Crystal & Symmetry & Case & Theory & Remark & Result & measured \\
\hline
EuOCl & R-3m & - & HISS & - & average volume per atom 21.9 Å³ per atom & EuOCl (P4/nmm): volume 17.54 Å³/atom (diffraction) \\
CaMg2P2 & P-3m1 & ε_[0001] = -1.2%, uniaxial & HSE06 & - & calculated band gap E_g 2.04 eV & - \\
MnFe3Au2C2 & Pm & - & PBEsol & - & electronic DOS in a window of about ±0.4 eV centered on the Fermi energy 0.698 states/eV per atom; near-E_F spin polarization -50.12 %; Voigt–Reuss–Hill shear modulus 84.38 GPa; VRH Young's modulus 223.1 GPa; ω_max(Γ) of the simulation cell 709.2 cm^-1; maximum site-projected spin moment 2.158 μ_B & - \\
As2ZrO5 & Cmc21 & - & SevenNet-0 (machine-learned potential) & without LO-TO splitting & ω_max(Γ) 726 cm^-1 & - \\
antiperovskite Ca3NBi & - & at 0.5 GPa & B3LYP & - & calculated band gap E_g 1.58 eV & - \\
Pt2Pd3Li & P4/mmm & - & AM05 & - & calculated band gap E_g 0.00 eV & - \\
LiMgP & R-3m & - & PBEsol+D3(BJ) & - & average volume per atom 17.2 Å³ per atom & - \\
NaInS2 & R3m & - & PBEsol & - & Debye temperature (elastic) 290.0 K & - \\
Ba2LaTaO6 & C2/m & - & HSE06+BSE & doubtful & binding energy of the lowest Q = 0 exciton 0.603 eV; refractive index at λ = 589 nm from the Bethe–Salpeter equation 2.185 & - \\
Ti2IrSi2 & Immm & - & HSEsol & - & average volume per atom 14.3 Å³ per atom & - \\
Au2SnS3 & Cc & - & HSE06 & - & calculated E_g (direct) 1.891 eV & - \\
SrMgTe2 & R-3m & - & MACE-MPA-0 (machine-learned potential) & without LO-TO splitting & ω_max(Γ) 208 cm^-1 & - \\
TaTiSi & I4/mmm & - & PBEsol & without LO-TO splitting & ω_max(Γ) 413 cm^-1 & - \\
gahnite (zinc aluminate) & - & - & rigid-ion Morse (force field) & - & minimum optical phonon frequency ω_min at the Γ point (imaginary modes negative) 192.4 cm^-1 & - \\
KRbSnCl6 & P3m1 & - & SOGGA & - & formation energy from the elements -1.49 eV per atom & - \\
Sr2SnO4 & P21/m & - & r²SCAN+rVV10 & - & formation energy from the elements -2.48 eV per atom & - \\
1T-hafnium disulphide & - & ε_[11-20] = +0.75%, uniaxial & r²SCAN+D3(BJ) & - & strain averaged over the two transverse directions -0.135 % & - \\
SrThF6 & Fm-3m & - & r2SCAN & - & minimum optical phonon frequency ω_min at the Γ point (imaginary modes negative) 25.75 cm^-1; direction-averaged optical dielectric constant 1.796; long-wavelength refractive index n_∞ averaged over polarisation directions 1.340; n_e − n_o 0.000 & - \\
Sc2AlN3 & C2/m & [010]–[100] shear strain: +0.75% & r2SCAN & - & calculated band gap E_g 0.73 eV & - \\
CaAgGa3 & I-4m2 & - & r²SCAN+SOC & - & electronic DOS in a window of about ±0.2 eV centered on the Fermi energy 0.322 states/eV per atom & - \\
Hf3NbRh2 & P4/mmm & - & LDA & doubtful: it includes the strain energy of another functional's geometry & formation energy from the elements -0.61 eV per atom & - \\
bismuth oxyselenide & I4/mmm & - & MS0 & - & average volume per atom 18.6 Å³ per atom & volume 18.49 Å³/atom (diffraction) \\
In3Ga2AlP6 & C222 & - & PBEsol & - & average volume per atom 22.7 Å³ per atom & - \\
B2NP & P3m1 & - & N12 & - & transverse wave speed c_T in a polycrystalline solid 7.657 km s⁻¹; Debye temperature (elastic) 1230 K & - \\